Simulation summary

orthorhombic Ta2RuAl [Immm, orthorhombic]; hybrid DFT (HSE06); softest optical mode frequency at q = 0 (negative if unstable): 141.9 cm^-1
orthorhombic In5PAs3Sb [Imm2, orthorhombic]; DFT (r2SCAN); formation enthalpy: -0.3 eV per atom
orthorhombic Sr2HfS4 [Pbam, orthorhombic], under uniaxial strain of -0.5% in the [010] direction; r²SCAN+D3(BJ); calculated minimum direct energy gap: 1.848 eV
tetragonal Nb8Au [I4/mmm, tetragonal]; DFT (LDA); mean atomic volume: 17 A^3/atom
fcc aluminum, shear strain of +1.12% between the [001] and [110] directions; DFT (r2SCAN); density of states N(E) averaged over approximately EF ± 0.2 eV: 0.350 states/eV per atom; average Fermi velocity: 15.38 10⁵ m/s; orientationally averaged unscreened plasma frequency: 12.37 eV; product of resistivity and electron mean free path, averaged over directions: 5.326 10⁻¹⁶ Ω m²; total energy per atom referenced to zero strain: 0.487 meV/atom; shear stress τ: 0.603 GPa; vs experimental value: unstrained Al (Fm-3m): plasma energy 15.1 eV (Drude plasma energy), product of resistivity and mean free path 7.6 10⁻¹⁶ Ω m² (single crystal, by Fuchs' model, residual resistivity against thickness)
orthorhombic GaNbO4 (gallium niobate) [Cmcm, orthorhombic]; DFT (r2SCAN); electron effective mass m*: 0.91 m0
orthorhombic MnPt5 [Cmmm, orthorhombic]; hybrid DFT (HSE06); net spin moment: 1.0 μ_B/atom
rhombohedral TiZrVSe6 [R3, rhombohedral]; DFT (r2SCAN) (remark: doubtful: it includes the strain energy of another functional's geometry); formation enthalpy: -1.2 eV per atom
orthorhombic Al4CS4 [Cmc21, orthorhombic]; MACE-MPA-0+D3(BJ) (machine-learned potential); mean atomic volume: 19 A^3/atom
orthorhombic NiCd3O4 [Pmmm, orthorhombic]; hybrid DFT (HSE06); electron effective mass m*: 0.20 m0
trigonal ZnO (zinc oxide) [P3m1, trigonal]; hybrid DFT (HSE06); calculated E_gap: 2.4 eV; vs experimental value: ZnO (P63mc): band gap 3.37 eV (powder, 10 K, photoluminescence)
tetragonal IrPt [P4/nmm, tetragonal], fixed FePt cell; DFT (PBEsol); density of states N(E) averaged over approximately EF ± 0.2 eV: 1.025 states/eV per atom; average Fermi velocity: 4.861 10⁵ m/s
Ag2Pd2AuSn [P1]; DFT (PBEsol); K0: 148 GPa
tetragonal YTiSi [P4/nmm, tetragonal]; DFT (r2SCAN); formation enthalpy: -0.7 eV per atom
SrIn4AgPd2 [Immm]; HISS (remark: without LO-TO splitting); highest-frequency Γ mode without LO–TO splitting: 169 cm^-1
monoclinic CaCu2Sn2 [C2/m, monoclinic]; OFR2; formation enthalpy: -0.3 eV per atom
tetragonal WCu2In [P4/mmm, tetragonal]; DFT (r2SCAN); density of states N(E) averaged over approximately EF ± 0.2 eV: 0.316 states/eV per atom; average Fermi velocity: 6.418 10⁵ m/s; orientationally averaged unscreened plasma frequency: 5.311 eV; in-plane Drude plasma frequency: 5.483 eV; ωp ∥ c: 4.952 eV; product of resistivity and electron mean free path, averaged over directions: 13.36 10⁻¹⁶ Ω m²
γ'-molybdenum monocarbide [P63/mmc, hexagonal], under an applied pressure of 4 GPa; hybrid DFT (HSE06); softest optical mode frequency at q = 0 (negative if unstable): 158.7 cm^-1
cubic ReSSe [F-43m, cubic]; MACE-MPA-0 (machine-learned potential); modulus of rigidity (Hill average): 45.03 GPa; Young's modulus (Voigt–Reuss–Hill average): 117.1 GPa; elastic stiffness coefficient c11: 145.7 GPa; elastic stiffness coefficient c12: 73.28 GPa; elastic stiffness coefficient c44: 52.10 GPa; frequency of the highest optical mode at Γ in the computed cell: 459.1 cm^-1
La2Rh3Ni [R-3m]; DFT (PBEsol); mean atomic volume: 18 A^3/atom
monoclinic zirconium molybdate [C2/c, monoclinic], under uniaxial strain of -1% in the [100] direction; DFT (r2SCAN); ε(0): 13
hexagonal La2AgCd3 [P-6m2, hexagonal]; DFT (PBEsol) (remark: without LO-TO splitting); highest-frequency Γ mode without LO–TO splitting: 141 cm^-1
cubic MgTiPdIn [F-43m, cubic]; DFT (LDA); mean atomic volume: 17 A^3/atom
orthorhombic ZrInSn [Cmcm, orthorhombic]; SevenNet-0 (machine-learned potential); formation enthalpy: -0.3 eV per atom